Computed values

We ran HSE12s on BRh₃Zr (space group Pm3̄m, No. 221) and found that its min. optical phonon freq. at Γ (imag. as negative) is 128.7 cm⁻¹. We ran HISS on ordered In₀.₂₅Al₀.₇₅As (space group Pmm2, No. 25) and found that its calculated electronic band gap is 2.24 eV. We ran PBEsol on LiMgNaTe₂ (space group P3m1, No. 156) (remark: without LO-TO splitting) and found that its highest phonon wavenumber at q = 0 (without LO–TO splitting) is 319 cm⁻¹. We ran r2SCAN on HfO₈TiZr₂ (space group Imm2, No. 44) and found that its calculated electronic band gap is 2.99 eV. When CrNb₃V₂ (space group Cmmm, No. 65) (under biaxial strain of +2.4% in the (001) plane) is calculated with r2SCAN, the V/N is 15.7 Å³/atom. We ran r²SCAN+rVV10 on Pb₂SSnTe₂ (space group P3m1, No. 156) (under biaxial strain of +0.8% in the (0001) plane) and found that its calculated lowest direct band-gap energy E_dir is 0.546 eV. When Ge₂La₂ScZr (space group Immm, No. 71) (at 4 GPa) is calculated with PBEsol (remark: without LO-TO splitting), the highest phonon wavenumber at q = 0 (without LO–TO splitting) is 257 cm⁻¹. When AsGaInSb (space group Pmm2, No. 25) (ε_[100] = -4.5%, uniaxial) is calculated with r2SCAN, the min. optical phonon freq. at Γ (imag. as negative) is 32.36 cm⁻¹. We ran r2SCAN on YAg2In4 (space group P4/mmm) (on the lattice of ScAg2In4) and found that its average nearest-neighbor distance is 2.879 Å and its average distance from the Y site to its 14 nearest neighbors is 3.200 Å. When HfSiZr (space group Ima2, No. 46) is calculated with mBEEF, the V/N is 18.6 Å³/atom. When BaCaLi₂Sb₂ (space group P3̄m1, No. 164) is calculated with MACE-MPA-0 (machine-learned potential), the formation energy is -0.95 eV per atom. We ran HSE06 on Heusler MgNi2In (space group Fm-3m) and found that its D(E) averaged from about 0.2 eV below to about 0.2 eV above EF is 0.414 states/eV per atom and its mean Fermi speed is 8.374 10⁵ m/s. When LaPd₂Sr (space group P4/mmm, No. 123) is calculated with PET-MAD-S 1.6 (machine-learned potential), the C44 is 11.48 GPa, the VRH Poisson's ratio is 0.344, the longitudinal wave velocity of the polycrystalline aggregate is 3.219 km/s, the aggregate shear-wave velocity VS is 1.569 km/s and the Debye temperature from elastic constants is 179.4 K. We ran r2SCAN on BaSr2Pb3Se4S2 (space group C2) and found that its electron band mass is 0.27 mₑ. When FH₂Na₃ (space group P3̄m1, No. 164) is calculated with PBEsol, the max. Γ phonon freq. (computed cell) is 908.2 cm⁻¹. When Zn2CoNi (space group C2/m) is calculated with PBEsol, the VRH Poisson's ratio is 0.336, the longitudinal wave velocity of the polycrystalline aggregate is 5.251 km/s, the aggregate shear-wave velocity VS is 2.608 km/s and the Debye temperature from elastic constants is 384.8 K. When Al₂C₂Sr (space group P3̄m1, No. 164) is calculated with sX-LDA, the V/N is 13.6 Å³/atom. When AsBa₂I (space group R3̄m, No. 166) is calculated with WC, the calculated electronic band gap is 1.18 eV. We ran r2SCAN on Zr6InGa2N3 (space group C2/m) and found that its D(E) averaged from about 0.4 eV below to about 0.4 eV above EF is 0.382 states/eV per atom. We ran optB88-vdW on Br₅CaClLi₂Mg (space group P1, No. 1) and found that its orientationally averaged effective hole mass (harmonic average) is 1.200 mₑ. When CuGa₂Ni (space group I4̄m2, No. 119) is calculated with r2SCAN, the V/N is 12.5 Å³/atom. We ran HSE06 on Ga₂O₃ (gallium oxide) (space group R3m, No. 160) and found that its calculated electronic band gap is 3.72 eV. Experimentally, Ga2O3 (β, monoclinic) has a band gap of 4.8 eV (approximate). When Tl2O2ClI (space group Pmm2) (+3.6% biaxial strain in the (001) plane) is calculated with rVV10 (remark: without LO-TO splitting), the highest phonon wavenumber at q = 0 (without LO–TO splitting) is 450 cm⁻¹. When ZrRu2Si (space group Fm-3m) is calculated with HSE06, the calculated lowest direct band-gap energy E_dir is 0.982 eV. We ran AM05 on AgPd₄ (space group R3̄m, No. 166) and found that its D(E) averaged from about 0.2 eV below to about 0.2 eV above EF is 1.629 states/eV per atom. We ran PET-OMAD-S (machine-learned potential) on InGaPAs (space group P3m1) (+1.6% biaxial strain in the (10-10) plane, other dimensions held) (remark: without LO-TO splitting) and found that its highest phonon wavenumber at q = 0 (without LO–TO splitting) is 334 cm⁻¹. When Sc5CuS8 (space group F-43m) is calculated with PET-OMAD-S+D3(BJ) (machine-learned potential), the min. optical phonon freq. at Γ (imag. as negative) is 86.98 cm⁻¹, the lattice thermal conductivity (κxx + κyy + κzz)/3 at 300 K is 2.798 W/(m K) and the isotropic average of the lattice thermal conductivity tensor at 300 K in the absence of isotopic disorder is 2.802 W/(m K). We ran r2SCAN on VInBiF6 (space group P3) and found that its net magnetization is 0.33 μ_B/atom. We ran rev-vdW-DF2 on Sr2HfS4 (space group Pbam) and found that its calculated electronic band gap is 1.53 eV. We ran PBEsol on ordered Ge₀.₅Si₃.₅C (space group R3m, No. 160) (under biaxial strain of -1% in the (0001) plane) and found that its strain component in the direction normal to (0001) is 0.568 %. We ran HSE06 on CuNbO₃ (space group C2/m, No. 12) (under biaxial strain of -1.5% in the (100) plane) and found that its calculated lowest direct band-gap energy E_dir is 2.412 eV, its energy relative to the unstrained structure is 2.015 meV per atom and its mean in-plane stress (negative in compression) is -1.494 GPa. When unstrained CuNbO3 (C2/m) is measured, the smallest direct gap is 2.09 eV (powder, diffuse reflectance). When SSeSi (space group Ima2, No. 46) (under biaxial strain of -1% in the (010) plane) is calculated with HSE06+D3 (remark: without LO-TO splitting), the highest phonon wavenumber at q = 0 (without LO–TO splitting) is 609 cm⁻¹.